Calculated properties

rhombohedral ordered Hg<sub>0.5</sub>Cd<sub>0.5</sub>Te (space group R3m), temperature: 300 | scattering in proportion to the density of states in r2SCAN with spin-orbit coupling | undoped Seebeck coefficient at room temperature (scattering rate proportional to the DOS) -41 μV/K
monoclinic GdLuO<sub>4</sub> (space group Cm) | r²SCAN | bulk modulus 160 GPa
rhombohedral La<sub>2</sub>Sr<sub>3</sub>Ge<sub>2</sub>S<sub>4</sub> (space group R-3m) | r2SCAN+rVV10 | ρ 4.73 g/cc | energy above the lowest-energy combination of other phases 18 meV atom⁻¹ | E<sub>coh</sub> per atom 5.16 eV atom⁻¹ | electronic DOS g(E<sub>F</sub>) 0.21 per eV per atom
cubic PtScAs (space group F-43m) | Meep, on r2SCAN | polarization extinction ratio (PER) of the wire grid at 365 nm 32.3 dB | 365 nm transmittance as a wire-grid polarizer 64 %
monoclinic ZnHg<sub>2</sub>Cs<sub>2</sub>GeTe<sub>6</sub> (space group C2/c), temperature: 300 | Boltzmann equation in PET-MAD, on a structure that the potential relaxed and DFT didn't | MLIP-BTE ⟨κ<sub>lat</sub>⟩ at room temperature 0.29 W/(m K) | lattice contribution to the thermal conductivity at room temperature, maximum over all directions (Boltzmann transport, machine-learnt potential) 0.34 W/(m K) | smallest eigenvalue of κ<sub>lat</sub> (ML potential, phonon BTE, T = 300 K) 0.22 W/(m K) | κ<sub>L</sub>,max/κ<sub>L</sub>,min at room temperature (MLIP, BTE) 1.54 | Tr(κ<sub>L</sub>)/3 of the isotope-pure crystal at room temperature from the phonon Boltzmann equation with an ML interatomic potential 0.30 W/(m K) | mean ratio of phonon linewidth to phonon frequency at room temperature from the Boltzmann equation with MLIP force constants 5.60 %
cubic Cu<sub>3</sub>La<sub>3</sub>Sb<sub>4</sub> (space group I-43d) | r²SCAN | magnetic moment 0.0 Bohr magnetons per atom
orthorhombic SnCs<sub>2</sub>P<sub>2</sub> (space group Ibam) | DD-r2SCANH with spin-orbit coupling | E<sub>g</sub>^dir − E<sub>g</sub> (DD-r2SCANH) 0.31 eV
(001)-oriented tetragonal NiSmSrO<sub>4</sub> surface (space group I4mm) | r²SCAN | specific surface energy 1.0 J/m^2
hexagonal AlLuO<sub>3</sub> (space group P6<sub>3</sub>cm) | HSE06 | calculated bandgap 5.6 eV
orthorhombic InSb<sub>3</sub>S<sub>6</sub> (space group Cmc2<sub>1</sub>) | HSE06+D3 | calculated minimum direct band gap 2.02 eV | ρ 4.59 g/cc | energy above the lowest-energy combination of other phases 117 meV atom⁻¹
(100)-oriented cubic Pd<sub>6</sub>ZrSc surface (space group Fm-3m) | r²SCAN | specific surface energy 2.0 J/m^2
hexagonal Nb<sub>3</sub>YO<sub>6</sub> (space group P6<sub>3</sub>22), temperature: 300 | Boltzmann equation in PET-MAD, on a structure that the potential relaxed and DFT didn't | MLIP-BTE ⟨κ<sub>lat</sub>⟩ at room temperature 22.71 W/(m K) | lattice contribution to the thermal conductivity at room temperature, maximum over all directions (Boltzmann transport, machine-learnt potential) 27.44 W/(m K) | smallest eigenvalue of κ<sub>lat</sub> (ML potential, phonon BTE, T = 300 K) 13.25 W/(m K) | κ<sub>L</sub>,max/κ<sub>L</sub>,min at room temperature (MLIP, BTE) 2.07 | Tr(κ<sub>L</sub>)/3 of the isotope-pure crystal at room temperature from the phonon Boltzmann equation with an ML interatomic potential 22.73 W/(m K) | mean ratio of phonon linewidth to phonon frequency at room temperature from the Boltzmann equation with MLIP force constants 0.50 %
hexagonal GaSe (space group P-6m2) | r2SCAN with independent particles and HSE06's gap, at long wavelengths | static birefringence Δn (IPA) 0.005 | long-wavelength refractive index (IPA) 2.72 [experiment: size of the birefringence = 0.34 (hexagonal, P-6m2, approximate), refractive index = 2.506 (at 1000 nm, along c, Mueller-matrix imaging ellipsometry)]
orthorhombic Zn<sub>3</sub>Ag (space group Pnma) | r2SCAN, Reuss's bound at 300 K | r2SCAN Reuss-averaged bulk modulus at room temperature 88.1 GPa
(010)-oriented orthorhombic Ag<sub>4</sub>Cl surface (space group Cmcm) | r2SCAN+rVV10 | specific surface energy 0.2 J/m^2
DyCu₂Si₂ (space group P-3m1) | r²SCAN (remark: 4f moments left out) | magnetic moment 0.0 Bohr magnetons per atom
rhombohedral Sc<sub>4</sub>As<sub>3</sub>Te (space group R-3m) | PBEsol | volume per atom 21 A^3/atom
ZnSe2O5 (space group Pbcn), (110) surface | r2SCAN+rVV10 | specific surface energy 0.6 J/m^2
(010)-oriented orthorhombic WYB<sub>4</sub> surface (space group Pbam) | r2SCAN+rVV10 | specific surface energy 3.0 J/m^2
rhombohedral Y<sub>3</sub>LaGe<sub>3</sub> (space group R3c) | HSEsol | ρ 5.86 g/cc | energy above the lowest-energy combination of other phases 24 meV atom⁻¹
monoclinic W<sub>2</sub>NdCsO<sub>8</sub> (space group C2/c) | r²SCAN | shear modulus G 46 GPa | modulus of elasticity in tension 119 GPa
monoclinic InCu<sub>2</sub>SbS<sub>4</sub> (space group Cm) | r2SCAN+rVV10 | bulk modulus 54 GPa
triclinic Nb<sub>4</sub>MgO<sub>10</sub> (space group P1) | r²SCAN | bulk modulus 162 GPa
(001)-oriented orthorhombic GeSeS surface (space group Pmmn), same facet, different termination | r2SCAN+D4 | specific surface energy 0.1 J/m^2